formula	symmetry	system	method	remark	result	measured
La3CuSiSe7	P63	substitutional As on the Se site (site 2 of 3), site fraction 1/14	HSE06	-	calculated maximum gap around the Fermi energy 1.688 eV; calculated occupied-unoccupied gap 0.000 eV	-
B4PAs2Sb	Pmm2	substitutional N on the P site, site fraction 1/8	HSE06	-	calculated maximum gap around the Fermi energy 1.205 eV; calculated occupied-unoccupied gap 1.205 eV	-
ordered Mg0.75Zn0.25S	P-43m	-	M06-HF	-	calculated maximum gap around the Fermi energy 8.451 eV; calculated occupied-unoccupied gap 8.451 eV	-
Ga3Al2B3P8	P222	neutral Al-on-B antisite (site 1 of 3), calculated in a cell of 32 atoms	LDA	-	calculated maximum gap around the Fermi energy 0.898 eV; calculated occupied-unoccupied gap 0.898 eV	-
KTaO3	Cmmm	neutral H interstitial, 30-atom cell	HSE06	-	calculated maximum gap around the Fermi energy 3.683 eV; calculated occupied-unoccupied gap 0.000 eV	undoped KTaO3 (Pm-3m): band gap 3.4 eV
indium gallium sulfide InGaS3	P61	substitutional Ir on the In site, site fraction 1/6	r2SCAN	doubtful	calculated maximum gap around the Fermi energy 0.533 eV	undoped InGaS3 (P61): band gap 2.73 eV (imaging spectroscopic ellipsometry)
CaIn2O4	Cmcm	F substituting for O (next to 2 Ca and 3 In), 1 in 16	HSE06	-	calculated maximum gap around the Fermi energy 2.652 eV; calculated occupied-unoccupied gap 0.000 eV	undoped CaIn2O4 (orthorhombic, Pnma): band gap 3.88 eV (powder, diffuse reflectance)
MgZn2SSe2	I-4m2	-	DD-r2SCANH	-	calculated maximum gap around the Fermi energy 3.590 eV; calculated occupied-unoccupied gap 3.590 eV	-
sodium silver fluoride NaAgF4	Fmmm	substitutional K on the Na site, site fraction 1/4	MVS	-	calculated maximum gap around the Fermi energy 5.092 eV; calculated occupied-unoccupied gap 1.629 eV	-
rubidium copper oxide RbCuO	I4/mmm	substitutional Sr on the Rb site, site fraction 1/12	HSE06	-	calculated maximum gap around the Fermi energy 2.544 eV; calculated occupied-unoccupied gap 0.000 eV	-
LiH2N	-	substitutional Ni on the Li site in a sheet, dopant: Ni, 12.5%	PBEsol	doubtful: the cells may differ in a second way, such as a distortion that only some of them made, so their differences needn't come from the stated change	calculated maximum gap around the Fermi energy 0.956 eV; calculated occupied-unoccupied gap 0.956 eV	-
ordered Ga0.5Al0.5As0.125Sb0.875	P1	-	HSE06	-	calculated maximum gap around the Fermi energy 1.035 eV; calculated occupied-unoccupied gap 1.035 eV	-
RbAgH2Br4	I222	substitutional S on the Br site, site fraction 1/16	HSE06	-	calculated maximum gap around the Fermi energy 2.854 eV; calculated occupied-unoccupied gap 1.031 eV; net μ_spin per cell 1 μB; maximum atom-resolved spin moment 0.226 μB	-
sodium lithium rhodium chloride Na2LiRhCl6	R3	-	BEEF-vdW	-	calculated maximum gap around the Fermi energy 1.979 eV; calculated occupied-unoccupied gap 1.979 eV	-
MgAl2O4 (magnesium aluminate)	I41/amd	substitutional As on the Mg site, site fraction 1/4	PBEsol	doubtful	calculated maximum gap around the Fermi energy 0.967 eV	-
ordered In1.5Al1.5BN4	Cmm2	-	HSE06	-	calculated maximum gap around the Fermi energy 2.356 eV; calculated occupied-unoccupied gap 2.356 eV	-
Be2Zn3SSe4	I-4m2	neutral Se interstitial, 50-atom cell	DD-r2SCANH	-	calculated maximum gap around the Fermi energy 3.363 eV; calculated occupied-unoccupied gap 3.363 eV	-
barium lanthanum ruthenium oxide Ba2LaRuO6	P-1	substitutional Se on the O site (site 3 of 3), site fraction 1/24	HISS	not the ground state	calculated maximum gap around the Fermi energy 2.688 eV; calculated occupied-unoccupied gap 2.688 eV; net μ_spin per cell 12 μB; maximum atom-resolved spin moment 1.969 μB	-
In2Ga3AlSb6	P-4m2	-	GW (G0W0@r2SCAN)	-	calculated maximum gap around the Fermi energy 0.754 eV; calculated occupied-unoccupied gap 0.754 eV	-
NaLaNiWO6	P21/m	substitutional Mn on the Na site, site fraction 1/4	r2SCAN0	-	calculated maximum gap around the Fermi energy 3.401 eV; calculated occupied-unoccupied gap 1.161 eV; net μ_spin per cell 12 μB; maximum atom-resolved spin moment 4.486 μB	-
CdSb6S8I4	P-1	neutral missing Sb atom (site 2 of 3), calculated in a cell of 38 atoms	PBEsol	doubtful: this method may have relaxed the cell to another structure than the given one	calculated maximum gap around the Fermi energy 1.175 eV; calculated occupied-unoccupied gap 0.000 eV	-
strontium platinum phosphide SrPt4P6	C2/c	substitutional Y on the Sr site, site fraction 1/4	optPBE-vdW	-	calculated maximum gap around the Fermi energy 0.255 eV; calculated occupied-unoccupied gap 0.000 eV	-
InGa2Al3P6	P3m1	neutral Ga-on-P antisite (next to 4 Ga), 48-atom cell	HSE06	doubtful	calculated maximum gap around the Fermi energy 0.636 eV; net μ_spin per cell 0.500 μB; maximum atom-resolved spin moment 0.102 μB	-
mercury zinc telluride Hg2Zn5Te7	Cm	substitutional Al on the Zn site (site 3 of 5), dopant: Al, 10%	HSE06	-	calculated maximum gap around the Fermi energy 1.106 eV; calculated occupied-unoccupied gap 0.000 eV	-
BeSnPAs	Cc	neutral missing As atom, calculated in a cell of 32 atoms	HSE06	-	calculated maximum gap around the Fermi energy 0.706 eV; calculated occupied-unoccupied gap 0.000 eV	-
ferroelectric lithium niobate	-	-	r2SCAN	-	calculated maximum gap around the Fermi energy 4.002 eV; calculated occupied-unoccupied gap 4.002 eV	band gap 4.0 eV (trigonal)
Rb2TeAt6	I4/m	-	PBEsol	-	calculated maximum gap around the Fermi energy 1.031 eV; calculated occupied-unoccupied gap 1.031 eV	-
Mg4Cd4Se5Te3	Pm	-	HSE06	-	calculated maximum gap around the Fermi energy 1.831 eV; calculated occupied-unoccupied gap 1.831 eV	-
HfTiGe2O8	Pm	S substituting for O (site 1 of 8), 12.5% S	rev-vdW-DF2	-	calculated maximum gap around the Fermi energy 0.671 eV; calculated occupied-unoccupied gap 0.671 eV	-
manganese tin oxide Mn4SnO8	C2/m	substitutional P on the O site (site 2 of 3), site fraction 1/16	HSE06	not the ground state	calculated maximum gap around the Fermi energy 1.926 eV; calculated occupied-unoccupied gap 1.926 eV; net μ_spin per cell 33 μB; maximum atom-resolved spin moment 4.413 μB	-
barium zinc chloride BaZnCl4	Pbcn	neutral missing Cl atom (site 1 of 2), calculated in a cell of 24 atoms	HSE06	-	calculated maximum gap around the Fermi energy 3.070 eV; calculated occupied-unoccupied gap 1.600 eV; net μ_spin per cell 1 μB; maximum atom-resolved spin moment 0.225 μB	-
RbFeS2O8	P-3	neutral S vacancy, 36-atom cell	r2SCAN+rVV10	not the ground state	calculated maximum gap around the Fermi energy 1.001 eV; calculated occupied-unoccupied gap 1.001 eV	-